Simulation summary

tetragonal LaPbO<sub>2</sub>Br [I4mm], ε<sub>biax</sub> = +1% in the (001) plane by r²SCAN → volume per atom 22.5 Å³ per atom
orthorhombic Sr<sub>2</sub>IrPtIn<sub>4</sub> [Amm2], in the unit cell of Sr<sub>2</sub>CoIrIn<sub>4</sub> by GGA-PBEsol → density of states within about 0.2 eV of the Fermi energy 0.484 states/eV per atom
orthorhombic MnGa [Cmcm], applied [100]–[010] shear of +1.2% by PET-OMat-S (machine-learned potential) → E<sub>strained</sub> − E<sub>unstrained</sub> -0.029 meV/atom, stress in shear -0.053 GPa
PtPd2 [Cmcm] by r²SCAN-L → density of states within about 0.2 eV of the Fermi energy 2.010 states/eV per atom
rhombohedral ordered Mg<sub>0.25</sub>Cd<sub>0.25</sub>Zn<sub>0.5</sub>S [R3m], -2.4% uniaxial strain parallel to [11-20] by GGA-PBEsol → volume per atom 21.2 Å³ per atom
tetragonal SrAgLiSi<sub>2</sub> [I-4m2] by SevenNet-l3i5 (machine-learned potential) (remark: without LO-TO splitting) → highest-frequency Γ mode without LO–TO splitting 457 1/cm
A15 vanadium-gallium [Pm-3n], applied [110]–[001] shear of +1.8% by GGA-PBEsol → lowest zone-center optical phonon frequency (negative if imaginary) 86.81 1/cm
stannite Cu<sub>2</sub>HgGeS<sub>4</sub> [I-42m], ε<sub>biax</sub> = +1% in the (110) plane by GGA-PBEsol → lowest zone-center optical phonon frequency (negative if imaginary) 44.63 1/cm
orthorhombic TiVC [Pmn2<sub>1</sub>] by GGA-PBEsol (remark: without LO-TO splitting) → highest-frequency Γ mode without LO–TO splitting 741 1/cm
monoclinic ordered Ga<sub>0.75</sub>In<sub>0.25</sub>As<sub>0.25</sub>Sb<sub>0.5</sub>P<sub>0.25</sub> [Pm] by GGA-PBEsol → heat of formation -0.18 eV per atom
tetragonal Ti<sub>5</sub>Ru [P4/mmm] by GGA-PBEsol (remark: without LO-TO splitting) → highest-frequency Γ mode without LO–TO splitting 310 1/cm
monoclinic Ti<sub>2</sub>TaAl<sub>3</sub> [P2/m] by TM → volume per atom 16.0 Å³ per atom
MgTiGa2 [P4/mmm] by PET-OMAD-S (machine-learned potential) → elastic tensor component C<sub>44</sub> 61.25 GPa, Poisson's ratio (Voigt–Reuss–Hill average) 0.233, longitudinal sound velocity v<sub>l</sub> (polycrystalline) 5.292 km s⁻¹, transverse sound velocity v<sub>t</sub> of the polycrystalline aggregate 3.121 km s⁻¹, Debye characteristic temperature from elastic data 409.5 K
ZnC4H4Se2S2 [C2] by GGA-PBEsol → volume per atom 17.3 Å³ per atom
orthorhombic Zr<sub>4</sub>RuCu [Cmmm], ε<sub>biax</sub> = +1% in the (100) plane by PET-OMAD-S (machine-learned potential) (remark: without LO-TO splitting) → highest-frequency Γ mode without LO–TO splitting 215 1/cm
alpha-stannous sulfide, P = 4.5 GPa by r²SCAN50 → theoretical smallest valence-to-conduction band gap at the same k-point 2.918 eV; vs expt.: SnS (orthorhombic, Pnma) at ambient pressure: smallest direct gap = 1.3 eV (bulk)
rhombohedral Zn<sub>3</sub>Al [R-3m] by r²SCAN → volume per atom 14.8 Å³ per atom
trigonal Ce<sub>2</sub>N<sub>2</sub>Se [P-3m1] by PET-OMat-S (machine-learned potential) (remark: without LO-TO splitting) → highest-frequency Γ mode without LO–TO splitting 449 1/cm
tetragonal BaCu<sub>2</sub>Se<sub>2</sub> [I4<sub>1</sub>/amd] by GGA-PBEsol → volume per atom 26.8 Å³ per atom; vs expt.: BaCu2Se2 (Pnma): volume = 21.78 Å³/atom (diffraction)
hexagonal Re<sub>3</sub>N [P-6m2] by r²SCAN → heat of formation -0.10 eV per atom
tetragonal BaAl<sub>2</sub>Sn<sub>2</sub> [I4/mmm] by LDA → volume per atom 26.1 Å³ per atom
double perovskite strontium aluminum niobate by N12-SX → theoretical energy gap 4.79 eV
Mg2Zn2Se3S [Pc] by r²SCAN → volume per atom 23.6 Å³ per atom
beta-Ga2Se3 [Cc], +3% biaxial strain in the (010) plane by LDA → E<sub>strained</sub> − E<sub>unstrained</sub> 11.28 meV/atom, average in-plane stress (σ<sub>xx</sub> + σ<sub>yy</sub>)/2 (tensile > 0) 2.521 GPa
TiNi2Si2 [I4/mmm], at 10 GPa by GGA-PBEsol → volume per atom 12.0 Å³ per atom
orthorhombic TaNbAsN [Pmm2] by SCAN (remark: doubtful: it includes the strain energy of another functional's geometry) → heat of formation -0.65 eV per atom
orthorhombic ordered Ba<sub>0.25</sub>Sr<sub>0.25</sub>Ca<sub>0.5</sub>I<sub>2</sub> [Immm] by r²SCAN → volume per atom 47.8 Å³ per atom
D019 MoRh<sub>3</sub> by PET-OMAD-S (machine-learned potential) → volume per atom 13.8 Å³ per atom; vs expt.: volume = 14.02 Å³/atom (diffraction)
rhombohedral Mg<sub>2</sub>NCl (magnesium nitride chloride) [R-3m] by HSE06 (remark: doubtful: it includes the strain energy of another functional's geometry) → heat of formation -1.25 eV per atom
ErFe2Si2 [I4/mmm], +2% biaxial strain in the (001) plane by rev-vdW-DF2+U (remark: doubtful) → density of states within about 0.2 eV of the Fermi energy 1.542 states/eV per atom
tetragonal Sr<sub>2</sub>ZnO<sub>2</sub>Cl<sub>2</sub> [I4/mmm] by r²SCAN → hole effective mass (harmonic mean over directions) 0.726 mₑ
cubic Ba<sub>2</sub>LuPO<sub>6</sub> [Fm-3m], ε<sub>biax</sub> = -0.8% in the (001) plane by PET-MAD-S 1.6 (machine-learned potential) → lowest zone-center optical phonon frequency (negative if imaginary) 146.4 1/cm